Calculated properties

compound & symmetry & case & method & remark & result & experiment \\
\hline
(010) Sc2Ag2SnS6 surface & C2/m, No. 12 & 5.6 Å thick film & r2SCAN & - & surface energy 0.9 J m-2 & - \\
(010) K2BaCd2Te4 surface & C2/m, No. 12 & 9.2 Å thick film & r2SCAN & - & CBM depth below vacuum 2.7 eV & - \\
rutile GeO2 & P4_2/mnm, No. 136 & Co_Ge, sublattice concentration 1/16 & PBEsol & - & computed occupied-unoccupied gap 0.157 eV & - \\
SrPdSb & I4_1md, No. 109 & V_Sb^{0}, 30 atoms per supercell & LDA & - & near-Fermi-level density of states (DOS, window half-width ≈ 0.4 eV) 0.472 states/eV per atom & - \\
Cs3K2LiBi2 & R-3m, No. 166 & - & r2SCAN & - & elastic stiffness constant C44 3.87 GPa; ν_VRH 0.263; polycrystalline longitudinal sound velocity 2.175 km s⁻¹; transverse acoustic velocity v_T in polycrystalline form 1.233 km s⁻¹; θ_D from the mean sound velocity 115.5 K & - \\
CaAgAsO4 & I-4, No. 82 & F_i^{0}, 28 atoms per supercell & HLE17 & - & net spin magnetic moment per cell 1 Bohr magnetons; maximum spin magnetic moment on a single atom 0.349 Bohr magnetons & - \\
CaMgSi & P4/nmm, No. 129 & - & HSE06 & - & computed bandgap energy 0.5 eV & CaMgSi (Pnma): band gap = 0.26 eV (photoemission) \\
La2Zr2BiSb & Fmm2, No. 42 & - & PBEsol & - & volume per atom 28 A^3/atom & - \\
(100) In5Sn6 surface & C2/m, No. 12 & 9.1 Å thick film & HSE06 & - & computed bandgap energy 0.0 eV & - \\
FeIr4Co3 & C2/m, No. 12 & Ni_Ir, sublattice concentration 1/16 & optPBE-vdW & - & near-Fermi-level density of states (DOS, window half-width ≈ 0.4 eV) 1.426 states/eV per atom; spin polarisation of the electronic states near the Fermi level -3.56 %; net spin magnetic moment per cell 18.86 Bohr magnetons; maximum spin magnetic moment on a single atom 2.453 Bohr magnetons & - \\
KBaTa2O6 & I4/mmm & C substituting for O, 1 in 18 & PBEsol & - & near-Fermi-level density of states (DOS, window half-width ≈ 0.4 eV) 0.123 states/eV per atom & - \\
(010) Y2ZnSn surface & P2_1/m, No. 11 & 8.4 Å thick film & HSE06 & - & computed bandgap energy 0.0 eV & - \\
(010) IrPtGe2 surface & P2_1/m, No. 11 & 3.7 Å thick film & HISS & - & near-Fermi-level density of states (DOS, window half-width ≈ 0.2 eV) 0.438 states/eV per atom & - \\
(001) Zr2O surface & Pnnm, No. 58 & 9.6 Å thick film & PBEsol & - & near-Fermi-level density of states (DOS, window half-width ≈ 0.2 eV) 0.771 states/eV per atom & - \\
Ba3SrTa2O9 & P-3m1, No. 164 & C_O (6-fold site), 11.1% C-doped & HSE06 & - & lattice parameter c 7.506 Å; mean distance between the dopant and its 2 nearest neighbours 2.348 Å; relative change in mean atomic volume 3.054 % & - \\
(010) CsCNSe surface & Pnma, No. 62 & 15.9 Å thick film & rSCAN & - & computed bandgap energy 4.2 eV & - \\
Ag2Zn2InGa & Pm & - & LDA & - & volume per atom 17 A^3/atom & - \\
Mn3Ir & Pm-3m, No. 221 & - & r2SCAN & - & cell parameter a 3.911 Å & a = 3.794 Å (γ', ordered Cu3Au type) \\
Ag3Ga2AlSe6 & I-4, No. 82 & - & r2SCAN & - & cell parameter a 6.007 Å; lattice parameter c 32.93 Å; crystallographic density D_x 5.387 g/cm3; nearest-neighbor distance averaged over all atoms 2.470 Å; mean Se–neighbor distance (4 nearest neighbors) 2.534 Å & - \\
Ni4CuAl3 & P4/mmm & (110) surface, 4.1 Å film & PBEsol & - & computed bandgap energy 0.0 eV & - \\
BiSO3F & P21/m & (010) surface, 14.2 Å film & HSE06 & - & ionization potential 7.1 eV & - \\
(010) double perovskite In2MnNiO6 surface & - & 8.0 Å thick film & HSEsol & - & ionization potential 7.3 eV & - \\
ScZrTaO6 & P4_2nm, No. 102 & Zr_Ta^{0}, pure-element reservoirs, 36-atom supercell & SevenNet-0 (machine-learned potential) & - & defect formation energy 0.8 eV & - \\
CrCo5 & - & film with its surfaces parallel to the (100) planes, approximately 7 Å thick, {110} in cubic notation & PBEsol+DMFT & - & highest long-lived on-site d-electron moment in the paramagnetic (PM) phase 0.650 Bohr magnetons; highest instantaneous on-site magnetic moment of the d electrons 2.196 Bohr magnetons; effective mass enhancement 1.956 & - \\
(010) NiBi3 surface & Pnma, No. 62 & 8.2 Å thick film & PBEsol & - & near-Fermi-level density of states (DOS, window half-width ≈ 0.2 eV) 0.440 states/eV per atom & - \\
(110) TiTaWAl surface & P4mm, No. 99 & 6.9 Å thick film & optB88-vdW & - & vacuum work function 4.9 eV & - \\
Pd8AuIn2 & Immm & (010) surface, 10.6 Å film & r²SCAN+SOC & - & near-Fermi-level density of states (DOS, window half-width ≈ 0.2 eV) 0.653 states/eV per atom & - \\
Rh2PtIn & I4/mmm & (100) surface, 6.0 Å film & r²SCAN+SOC & - & vacuum work function 4.9 eV & - \\
Pt5NiAs & Pmmm, No. 47 & P_As, sublattice concentration 1/4 & r2SCAN & - & net spin magnetic moment per cell 0.000 Bohr magnetons & - \\
Cu2CdGeS3Te & Cm & Cl substituting for S (site 1 of 2), 1 in 12 & HSE06 & doubtful: it includes the strain energy of another functional's geometry & substitution energy E_sub 0.9 eV & - \\
LiSr4TaNb2O12 & I4/mmm & - & SCAN & doubtful: it includes the strain energy of another functional's geometry & mixing energy relative to LiSr4Ta3O12 and LiSr4Nb3O12 in the Im-3m structure -0.473 meV per atom & - \\
ZrTiPd2Cu2Al2 & P-4m2, No. 115 & Cu_Ti^{0}, pure-element reservoirs, 32-atom supercell & r²SCAN+D3(BJ) & doubtful: it includes the strain energy of another functional's geometry & defect formation energy 1.7 eV & - \\